Crystal, Symmetry, Case, Theory, Remark, Result, experiment
HfNb2CrC4, R3m, -, optB88-vdW, -, electronic density of states near the Fermi level (within about 0.2 eV) 0.402 states/eV per atom; spin polarisation near the Fermi level 15.50 %; maximum site-projected spin moment 1.981 Bohr magnetons, -
Sr2ZrSnO6, P4/mmm, -, GGA-PBEsol, -, CBM effective mass 0.36 m0, -
Ca2NiH4, Cmmm, -, GGA-PBEsol, -, electronic density of states near the Fermi level (within about 0.4 eV) 0.299 states/eV per atom, -
hexagonal diamond silicon, P63/mmc, under uniaxial strain of +1.2% in the [1-100] direction, SCC-DFTB (tight binding), -, frequency of the lowest Γ-point optical mode (negative values denote imaginary frequencies) 125.0 cm^-1, -
Al2CoCu, P4/mmm, -, GGA-PBEsol, -, volume 12.1 A^3/atom, -
fluorite cadmium fluoride, Fm-3m, -, DFT-LDA, -, calculated minimum direct band gap 3.318 eV, smallest direct gap 8.4 eV
SrPbTi2O6, Pmm2, -, GGA-PBE, -, maximum distance from Ti to its first-shell neighbors 2.031 Å, -
ordered Si0.5Ge0.25Sn0.25, Cm, under uniaxial strain of -1.2% in the [100] direction, GGA-PBE, -, electronic density of states near the Fermi level (within about 0.4 eV) 0.113 states/eV per atom; strain energy Es 1.189 meV atom⁻¹; uniaxial normal stress (compression negative) -1.292 GPa, -
cubic zinc sulfide, -, -, r²SCAN, -, ΔEf -0.98 eV atom⁻¹, formation enthalpy -206.1 kJ/mol
BaLi2SnSe4, P-42c, -, PET-OMat-S (machine-learned potential), -, max. Γ phonon freq. (computed cell) 353.9 cm^-1; energy relative to the ordered I-42m structure 148.4 meV atom⁻¹, -
CaCd2As2, P-3m1, -, r²SCAN, -, frequency of the lowest Γ-point optical mode (negative values denote imaginary frequencies) 63.74 cm^-1, -
CoI2 (cobalt(II) iodide), C2/m, -, rVV10, doubtful: the cell's symmetry or starting geometry may have kept it from a lower structure, electronic density of states near the Fermi level (within about 0.2 eV) 1.137 states/eV per atom; spin polarisation near the Fermi level -3.04 %; maximum site-projected spin moment 1.426 Bohr magnetons, -
InS (indium monosulfide), P63/mmc, -, PBE+D3(BJ), -, density 4.627 g/cc; mean nearest-neighbor separation 2.533 Å; a-axis lattice constant 3.878 Å; c lattice constant 16.19 Å; average S-site bond length (3 nearest neighbors) 2.533 Å, "InS (orthorhombic, Pnnm): density 5.2 g/cm³ (298 K)"
SnBi, Cmce, under uniaxial strain of -1.5% in the [010] direction, GGA-PBE, -, a-axis lattice constant 11.43 Å; length of lattice vector b 6.386 Å; c lattice constant 6.600 Å; density 9.035 g/cc; mean nearest-neighbor separation 3.224 Å; shortest Sn–neighbor distance in the first coordination shell 3.119 Å, -
ordered Ta0.5Nb0.5P, P3m1, -, SevenNet-0 (machine-learned potential), doubtful: it relaxed to a cell whose proportions differ from the given one's by over 8%; without LO-TO splitting, highest phonon wavenumber at q = 0 (without LO–TO splitting) 452 cm^-1, -
HgZnSSe, P3m1, ε_biax = +1% in the (11-20) plane, vdW-DF-C09, -, strain energy Es 1.178 meV atom⁻¹; avg. in-plane stress (+ = tension) 0.809 GPa, -
RuWO5, Amm2, -, GGA-PBEsol, -, density 6.799 g/cc; mean nearest-neighbor separation 1.876 Å; a-axis lattice constant 3.724 Å; length of lattice vector b 3.902 Å; c lattice constant 12.27 Å; average Ru-site bond length (6 nearest neighbors) 1.953 Å, -
CoNiCu, Fmm2, -, GGA-PBE, -, total magnetic moment per atom 0.74 μB per atom, -
cubic strontium stannate, Pm-3m, -, GGA-PBEsol, -, isotropic shear modulus μ (Hill approximation) 89.52 GPa; modulus of elasticity (Hill average) 220.0 GPa; elastic modulus C11 270.9 GPa; elastic modulus C12 67.52 GPa; elastic modulus C44 82.23 GPa, -
AlB7As8, P-6m2, -, PET-OMAD-S (machine-learned potential), doubtful: it includes the strain energy of another functional's geometry, ΔEf 0.63 eV atom⁻¹, -
ordered Sc0.6In0.4N, I4/mmm, -, GGA-PBE, -, volume 12.1 A^3/atom, -
Sr2BiTaO6, P4/mmm, -, GGA-PBE, -, a-axis lattice constant 4.277 Å; c lattice constant 8.563 Å; density 7.011 g/cc; mean nearest-neighbor separation 2.248 Å; shortest Bi–neighbor distance in the first coordination shell 2.138 Å; maximum distance from Bi to its first-shell neighbors 2.351 Å, -
In2GaAlN4, Pm, under uniaxial strain of -1% in the [001] direction, HSE06@PBE, -, calculated bandgap energy 1.71 eV, -
InGa2AlP4, Cm, -, GGA-PBE, -, a-axis lattice constant 13.17 Å; length of lattice vector b 3.966 Å; c lattice constant 6.891 Å; density 3.796 g/cc; mean nearest-neighbor separation 2.400 Å; cell angle beta (conventional cell) 99.95 °, -